compound	symmetry	system	theory	remark	result	experiment
rhombohedral Tm2O3 (thulia)	R-3c	-	HSE06 hybrid DFT	4f levels left out	calculated direct gap Eg^dir 6.19 eV; calculated energy gap including spin-orbit interaction 6.07 eV	Tm2O3 (Ia-3): band gap = 5.4 eV (optical edge), band gap = 5.48 eV (optical spectra)
trigonal ordered Au2Ga0.4Al6.6N7	P3m1	wavelength: 555, thickness: 200	DFT (PBEsol)	-	CIE b* -3; CIELAB chroma C*ab 4; solar absorptivity of a planar surface 66 %; daylight transmittance at a film thickness of 200 nm 6 %; hyperbolic window width ΔE 0.44 eV; reflectance difference between polarizations at 555 nm 0 points	-
manganese aluminum oxide spinel	Fd-3m	-	r2SCAN+U	-	bulk modulus B0 199 GPa	bulk modulus = 200 GPa (single crystal, Brillouin scattering)
tetragonal Ag2ZnSiTe4	I-4	temperature: 300	Boltzmann equation in r2SCAN+rVV10	-	directionally averaged lattice thermal conductivity κL at room temperature from the r2SCAN phonon BTE 1.00 W/mK; smallest principal value of the lattice thermal conductivity tensor at room temperature from the Boltzmann transport equation with r²SCAN 0.95 W/mK; lattice thermal conductivity anisotropy ratio κ_max/κ_min at room temperature (BTE, r2SCAN) 1.09; average frequency-normalised phonon linewidth at room temperature (Boltzmann transport, r2SCAN) 3.87 %; r2SCAN BTE coherent share of κ_lat at room temperature 9.17 %	-
monoclinic Se2O5 (diselenium pentoxide)	P2_1/c	(100) surface	r2SCAN+rVV10	-	IP 8.5 eV	-
cubic yttrium bismuth telluride Y4BiTe3	Pm-3m	-	r2SCAN meta-GGA	-	density ρ 6.59 g/cm³; energy relative to competing phases 17 meV per atom; energy of cohesion 4.64 eV per atom; density of states at the Fermi energy 0.53 per eV per atom	-
hexagonal potassium barium silver telluride KBa6Ag3Te14	P6_3/mcm	-	r2SCAN+rVV10	-	density ρ 5.95 g/cm³; energy relative to competing phases -18 meV per atom; energy of cohesion 3.67 eV per atom	-
hexagonal scandium hafnium indium nitride ScHfInN	P6_3mc	-	DFT (PBEsol)	-	net spin moment 0.0 Bohr magnetons per atom	-
rhombohedral PtSiS	R3m	temperature: 300, mass of: Pt, mass: 60.0	Boltzmann equation in r2SCAN+D4, with Pt's mass set to 60	-	r2SCAN Boltzmann-transport lattice thermal conductivity κ_lat at room temperature, averaged over x, y and z, with the mass of one element artificially changed 60.84 W/mK; lattice thermal conductivity along the most conductive direction at room temperature (BTE, r2SCAN, atomic mass of one element changed) 67.31 W/mK; r2SCAN BTE phonon thermal conductivity κph in the direction of poorest heat conduction at room temperature, with one element assigned a different mass 47.91 W/mK; ratio of maximum to minimum directional lattice thermal conductivity at room temperature from the Boltzmann transport equation with r2SCAN and an altered atomic mass for one element 1.40; mean phonon thermal conductivity of the isotopically pure crystal at room temperature from the Boltzmann transport equation in r2SCAN, with the mass of one element altered 61.93 W/mK; average phonon linewidth-to-frequency ratio at room temperature from the r2SCAN Boltzmann transport equation with the mass of one element modified 0.31 %	-
orthorhombic zirconium silicide Zr2Si3	Pmmn	-	r2SCAN meta-GGA	-	electrical resistivity at 300 K 22 μΩ-cm	-
hexagonal ErHPo	P-6m2	-	r2SCAN meta-GGA	-	volume per atom 20 Å³ per atom	-
PbBi2S4	R-3m	-	HSE06 hybrid DFT	-	calculated energy gap 1.3 eV	-
zincblende Ge0.5Si0.5	-	-	r2SCAN's harmonic phonons, and in part a learned potential's expansion of a structure that it relaxed and DFT didn't	-	zero-point correction to Eg calculated with r2SCAN phonons -47 meV; Eg(300 K) − Eg(static) with r2SCAN phonons -96 meV; temperature coefficient of the bandgap dE_g/dT around 300 K using r2SCAN phonons -0.247 meV/K	-
monoclinic Zr8Tc intermetallic	C2/m	(100) surface	r2SCAN meta-GGA	-	specific surface energy 1.7 J m-2	-
cubic TmN (thulium mononitride)	Fm-3m	-	r2SCAN+rVV10	4f moments left out	net spin moment 0.0 Bohr magnetons per atom	-
monoclinic Si2OS3	P2/c	-	r2SCAN+rVV10	-	net spin moment 0.0 Bohr magnetons per atom	-